Computed values

compound; symmetry; lab value; method; remark; ΔHf [eV per atom]
ZnWS₄; C2/c; -; BEEF-vdW; doubtful: it includes the strain energy of another functional's geometry; -0.42
YFe₂O₆; P-31m; -; PBEsol; -; -1.96
Ti₄Ta₄W₃; C2/m; -; optPBE-vdW; doubtful: it includes the strain energy of another functional's geometry; -0.02
Ba₃RuN₃; P6₃/m; -; PET-OMat-S (machine-learned potential); -; -0.51
ordered Mg₀.₂₅Hg₀.₂₅Zn₀.₅Se₀.₅S₀.₅; Cm; -; HSE06; -; -0.88
MnAsSe; P2₁/c; -; LDA; doubtful: it includes the strain energy of another functional's geometry; -0.28
HfZr₂O; C2; -; BLYP; doubtful: it includes the strain energy of another functional's geometry; -1.38
ZrSnO4; I41/a; -; r2SCAN; -; -2.73
Rh2ZnB; Cmcm; -; r2SCAN; -; -0.48
ordered Rb₀.₇₅K₀.₂₅CO; Amm2; -; SCAN; doubtful: it includes the strain energy of another functional's geometry; -0.96
Sr2CuGa; R3m; -; PBEsol; -; -0.24
MoPt₃; I4/mmm; -; r2SCAN; -; -0.29
Ag₂Se; Pnma; Ag2Se (P212121): formation enthalpy = -43 kJ/mol (298 K, thermochemical tables); PBEsol; -; -0.04
SrMgLaIn; P4mm; -; PBEsol; -; -0.28
Mg₂Ga; P-62m; Mg2Ga (P-62c): formation enthalpy = -27.2 kJ/mol, or -0.0941 eV/atom (derived from measured fusion and liquid mixing enthalpies, fusion and mixing calorimetry); HSE06; doubtful: it includes the strain energy of another functional's geometry; -0.15
Ti₄SiN₂; Cmcm; -; r2SCAN; -; -1.44
Cr₈Co; I4/mmm; -; r2SCAN; doubtful; 0.29
ordered Mg₀.₅Cd₀.₅S₀.₅Te₀.₅; Pmc2₁; -; MACE-MPA-0 (machine-learned potential); -; -0.85
thortveitite-type In₂Si₂O₇; -; -; MACE-MPA-0 (machine-learned potential); -; -2.41
FeAl₆Si₂; P-62m; -; LDA; doubtful: it includes the strain energy of another functional's geometry; -0.16
MgCd₂STe₂; Cm; -; PET-MAD-S 1.6 (machine-learned potential); -; -0.84
VH₄O₂ICl; Cm; -; r2SCAN; not the ground state; -1.15
ordered Ta₀.₅Nb₀.₅MoP₂; P3m1; -; PBEsol; -; -0.89
FeNb₂Te₆; C2/m; -; r2SCAN+rVV10; doubtful: it includes the strain energy of another functional's geometry; -0.34
ordered AlP₀.₅Sb₀.₅; I-42d; -; BEEF-vdW; doubtful: it includes the strain energy of another functional's geometry; -0.36
ordered Sc₂Hf₁.₅Zr₁.₅Co₂; P-1; -; r2SCAN+rVV10; doubtful: it includes the strain energy of another functional's geometry; -0.15
Sr₅TaSb₃O₁₅; P3m1; -; MACE-MPA-0 (machine-learned potential); -; -2.49
ordered HfSn₀.₅Si₀.₅O₄; Imm2; -; HSE06; doubtful: it includes the strain energy of another functional's geometry; -2.87
SrMg₃C₈; Cm; -; r2SCAN+D4; doubtful: it includes the strain energy of another functional's geometry; 0.21
EuCa₂SnPb₃; C2/c; -; HSE06; doubtful: it includes the strain energy of another functional's geometry; -0.48
CaAuSb; P6₃mc; -; rVV10; doubtful: it includes the strain energy of another functional's geometry; -0.77
Pd₂Au₈Ag; C2/m; -; PBEsol; -; -0.07